Calculations on monoclinic Sr4GeSi3O16H8 in P2, #3 with r2SCAN meta-GGA yield a V/N of 11.0 Å³/atom.
With r2SCAN meta-GGA, we obtain for Ni2Cd3Ge in Fd-3m a V/N of 15.7 Å³/atom.
With r²SCAN+D4, we obtain for Lu2C in Fd-3m a V/N of 20.4 Å³/atom.
Calculations on Mg34HgZnSe36 in P-3m1 with r²SCAN+rVV10 yield a V/N of 20.4 Å³/atom.
With r2SCAN meta-GGA, we obtain for tetragonal AlScTh in I4/mmm, #139 a V/N of 26.0 Å³/atom.
With r²SCAN+D4, we obtain for TiNbTe4 in C2/m a V/N of 27.6 Å³/atom.
Calculations on orthorhombic Hf3CaN4 in Cmmm, #65 with DFT (PBEsol) yield a V/N of 11.9 Å³/atom.
With r2SCAN meta-GGA, we obtain for tetragonal NbLaNaKO5 in P4/nmm, #129 a V/N of 15.4 Å³/atom. Measurements on it find a volume of 15.55 Å³/atom (diffraction).
With r²SCAN+rVV10, we obtain for monoclinic LiVO4H2 in P21, #4 a V/N of 9.4 Å³/atom.
With r2SCAN meta-GGA, we obtain for Ni3AsTe2 in P63/mmc a V/N of 18.7 Å³/atom.
Calculations on TeO3 in P21/m with r²SCAN+rVV10 yield a V/N of 12.5 Å³/atom. Experiment gives TeO3 (R-3c) a volume of 11.27 Å³/atom (diffraction).
Calculations on orthorhombic SnAgNaTe2 in Pnma, #62 with r²SCAN+rVV10 yield a V/N of 28.1 Å³/atom.